DFT results

LaLuInF7 (Amm2, #38) was studied in HISS, where its computed lowest direct band-gap energy E_dir equals 5.747 eV.

HfZrRuN3 (P3m1) was studied in LDA, where its mean density of states in a window of roughly ±0.2 eV centred on E_F equals 0.365 states/eV per atom.

Sn6STe5 (P-3m1, #164) was studied in LDA (remark: without LO-TO splitting), where its highest optical phonon frequency at Γ equals 188 1/cm.

Within r2SCAN, HfTiWSn (P4mm, #99) is found to have a heat of formation of -0.21 eV/atom.

In the lab, Ag2O3 (Fdd2) shows a volume of 12.36 Å³/atom (diffraction). Ag2O3 (Fdd2, #43) was studied in PBEsol, where its mean atomic volume equals 12.3 A^3/atom.

Within r2SCAN, NbRu7 (P-6m2, #187) is found to have a crystallographic density D_x of 11.85 g/cc, an average nearest-neighbor distance ⟨d_NN⟩ of 2.643 Å, a cell length a of 2.725 Å, a c-axis length of 17.45 Å and an average nearest-neighbor distance at the 12-coordinate Nb site of 2.788 Å.

SnGe3Si6 (R3m) (+2.4% biaxial strain in the (0001) plane) was studied in r2SCAN+SOC, where its ΔE vs. the undeformed cell equals 14.64 meV atom⁻¹ and its average in-plane stress (tensile positive) equals 4.208 GPa.

Within SevenNet-l3i5 (machine-learned potential), ordered In0.8Al0.2N (Imm2, #44) (remark: without LO-TO splitting) is found to have a highest optical phonon frequency at Γ of 655 1/cm.

Within PBEsol, SrCu4In (F-43m, #216) (using the CaCu4In cell parameters) is found to have a mean density of states in a window of roughly ±0.2 eV centred on E_F of 0.455 states/eV per atom, a ħω_p (directional average) of 4.714 eV and a bulk resistivity × MFP, directional mean of 12.43 10⁻¹⁶ Ω m².

SrCa2Cu (P4mm, #99) was studied in PBEsol, where its bulk elastic modulus equals 23 GPa.

Within r2SCAN, Zr3NiAgCuAl3 (P-6) is found to have a mean atomic volume of 17.0 A^3/atom.

SrHgSi (P63/mmc) (+1.6% uniaxial strain along [0001]) was studied in r2SCAN, where its ΔE vs. the undeformed cell equals 1.341 meV atom⁻¹.

Ag2CdSnS2Se2 (Fmm2) was studied in HSE06, where its computed lowest direct band-gap energy E_dir equals 0.971 eV.

Within PET-OMat-S (machine-learned potential), Be2Si2P3Bi (C2) is found to have a bulk elastic modulus of 76 GPa.

Within PET-OMAD-S (machine-learned potential), hcp Ru (P63/mmc) (+3% uniaxial strain along [11-20], other dimensions held) is found to have a lowest zone-centre optic mode frequency (negative when imaginary) of 203.2 1/cm.

Within r2SCAN, MnRhPtAl (F-43m, #216) (using the MnCoPtAl cell parameters) is found to have a lowest zone-centre optic mode frequency (negative when imaginary) of 183.3 1/cm.